Computed values

DD-r2SCANH with spin-orbit coupling run on AgIn5S8 (#216) finished: computed band gap = 1.24 eV; vs measured: AgIn5S8 (alloy, Fd-3m): band gap 1.8 eV (optical absorption)
PBEsol run on Ba3CrO5 (#123) finished: shear modulus = 48 GPa, Young's modulus = 126 GPa
r2SCAN run on Cu5Hg4Si (#65) finished: volume = 17.3 Å³ per atom
r2SCAN run on Mg3ZnTe4 (P-43m) finished: density = 4.15 g/cm³, cohesive energy = 2.88 eV/atom